First-principles data

Compound; Symmetry; System; experiment; Functional; Atomic volume [Å³/atom]
GaAl3O6; Cm; -0.8% uniaxial strain along [001]; -; SevenNet-l3i5 (machine-learned potential); 10
RbAu3Se2; P-3m1; uniaxially strained by +1.5% along [0001]; unstrained RbAu3Se2 (P-3m1): volume 28.17 Å³/atom (diffraction); WC; 28
MoSeTe; P-6m2; -; -; SevenNet-l3i5+D3(BJ) (machine-learned potential); 22
Pb2ZrSnO6; Pmm2; -; -; vdW-DF-cx; 14
SnMgO2; P4mm; -; -; r2SCAN+rVV10; 17
osbornite (titanium nitride); -; uniaxially strained by +1% along [111]; unstrained TiN (Fm-3m): volume 9.49 Å³/atom (diffraction); PET-OMAD-S (machine-learned potential); 9
ordered CdTe0.75Se0.25; P-43m; -1.5% isotropic strain within the (111) plane; -; DFT-LDA; 31
Zn7S4Se3; R3m; ordered R3m structure with 29% unlike-atom pairs; -; PET-OMat-S+D3(BJ) (machine-learned potential); 21
orthorhombic tridymite (silica); C2221; uniaxially strained by +1% along [010]; unstrained SiO2 (C2221): volume 15.08 Å³/atom (diffraction); DFT-LDA; 13
h-boron nitride; P63/mmc; +1.5% isotropic strain within the (0001) plane; unstrained BN (P63/mmc): volume 9.04 Å³/atom (diffraction); rev-vdW-DF2; 9
aluminum arsenate (AlAsO4); P3121; +3% isotropic strain within the (0001) plane; unstrained AlAsO4 (P3121): volume 13.68 Å³/atom (diffraction); DFT (PBE); 15
ErAgNi6O8; R-3; -; -; PBE+U; 11
In4GaP3Sb2; R3m; -; -; vdW-DF2; 32
SrHgPI; Pmm2; -; -; DFT (PBE); 36
GeSi3; P3m1; -; -; PET-MAD-S 1.6 (machine-learned potential); 21
PbSrTiSnO6; P4/mmm; -; -; vdW-DF-C09; 13